Hf3GeO8 in P2/m; DFT-PBEsol; volume 11.6 A^3/atom
B8 baria, +1% biaxial strain in the (0001) plane; DFT-PBE; volume 21.2 A^3/atom
Pb6S3Se2Te in P4/mmm; DFT-PBE; volume 29.5 A^3/atom
InGaSbAs in R3m, No. 160; PET-OMat-S (machine-learned potential); volume 30.0 A^3/atom
GaAlAs2 (gallium aluminum arsenide) in P-4m2, No. 115, -3% biaxial strain in the (001) plane; PET-OMAD-S (machine-learned potential); volume 22.1 A^3/atom
AlGaO3 (aluminum gallium oxide) in R3c, No. 161, +1% uniaxial strain along [0001]; MACE-MPA-0+D3(BJ) (machine-learned potential); volume 9.2 A^3/atom
InB3N4 in Imm2, No. 44; optB88-vdW; volume 11.4 A^3/atom
titanium orthosilicate in C2221, No. 20; SevenNet-0 (machine-learned potential); volume 19.5 A^3/atom
InAl3N4 in P3m1; PET-OMat-S (machine-learned potential); volume 11.9 A^3/atom
tetragonal lead(II) titanate in P4mm, No. 99; DFT-PBEsol; volume 12.7 A^3/atom [lab value: volume = 12.66 Å³/atom (90 K, diffraction)]
ScInN2 (scandium indium nitride) in P4/mmm, No. 123; DFT-PBE; volume 12.3 A^3/atom
SiGeP2O in P21, No. 4; SevenNet-l3i5+D3(BJ) (machine-learned potential); volume 16.5 A^3/atom
HfZrCoP (hafnium zirconium cobalt phosphide) in P21/m, No. 11, -0.75% uniaxial strain along [100]; PET-OMat-S (machine-learned potential); volume 16.4 A^3/atom
Mg2C in Fm-3m; DFT (r2SCAN); volume 13.2 A^3/atom
Mn in Fm-3m; DFT-PBEsol; volume 10.3 A^3/atom [lab value: Mn (I-43m): volume = 12.20 Å³/atom (diffraction)]
MgCo6P4 (magnesium cobalt phosphide) in P-6m2, No. 187; PET-OMat-S (machine-learned potential); volume 11.4 A^3/atom [lab value: volume = 11.62 Å³/atom (diffraction)]
ideal β-cristobalite germanium(IV) oxide; r2SCAN+D3(BJ); volume 21.0 A^3/atom [lab value: GeO2 (P42/mnm): volume = 9.20 Å³/atom (diffraction)]
MgZn5O6 in P3m1, -3% biaxial strain in the (10-10) plane; rigid-ion Morse (force field); volume 11.4 A^3/atom
ZrWMo2Se2Te6 in Pm; DFT (LDA); volume 24.2 A^3/atom
Sr2TiRuO6 in P4/mmm, at 1.5 GPa; DFT (r2SCAN); volume 12.0 A^3/atom
Sr-Zr-Co-Ni compound Sr3Zr3Co2Ni2 in Cm, No. 8, -0.5% biaxial strain in the (100) plane; PET-OMat-S (machine-learned potential); volume 23.6 A^3/atom
SnMgGe2N4 in Cm, No. 8, -2.4% biaxial strain in the (001) plane; PET-MAD-S 1.6+D3(BJ) (machine-learned potential); volume 12.7 A^3/atom
tricadmium diphosphide in Ia-3, No. 206; PET-OMat-S (machine-learned potential); volume 24.4 A^3/atom [lab value: Cd3P2 (Pn-3m): volume = 22.25 Å³/atom (diffraction)]
Ruddlesden–Popper Li2SrNb2O7 in I4/mmm, No. 139; SevenNet-l3i5 (machine-learned potential); volume 12.4 A^3/atom [lab value: volume = 11.76 Å³/atom (diffraction)]
HfTiN in Cmmm, -0.5% uniaxial strain along [100]; PET-OMat-S (machine-learned potential); volume 13.9 A^3/atom
HfTiN2 (hafnium titanium nitride) in P4/mmm, No. 123, +1.6% uniaxial strain along [110]; PET-OMat-S (machine-learned potential); volume 10.9 A^3/atom
stishovite (silicon(IV) oxide), at 1.5 GPa; PET-MAD-S 1.6 (machine-learned potential); volume 7.8 A^3/atom [lab value: SiO2 (P42/mnm) at ambient pressure: volume = 7.75 Å³/atom (diffraction)]
α-titanium(II) oxide; GFN1-xTB (tight binding) (remark: doubtful: it relaxed to a cell whose proportions differ from the given one's by over 8%); volume 10.8 A^3/atom [lab value: volume = 10.80 Å³/atom (diffraction)]
beta-LiAl in Fd-3m, at 8 GPa; MS2; volume 14.1 A^3/atom
layered LiCoO2 in R-3m, +3% biaxial strain in the (0001) plane; MACE-MPA-0 (machine-learned potential); volume 8.9 A^3/atom [lab value: unstrained LiCoO2 (R-3m): volume = 8.04 Å³/atom (298 K, diffraction)]
brookite TiO2 in Pbca, +1.5% uniaxial strain along [010]; DFT-PBE; volume 11.1 A^3/atom [lab value: unstrained TiO2 (Pbca): volume = 10.72 Å³/atom (diffraction)]
GaAlSe3 (gallium aluminum selenide) in Cm, No. 8; MACE-MPA-0 (machine-learned potential); volume 23.1 A^3/atom